kappa-phase Hf9Mo4B: calculated and measured properties

Volume: calculated: r2SCAN+rVV10 18.94 Å³/atom; r2SCAN 19.12 Å³/atom | experiment: 19.27 Å³/atom (diffraction)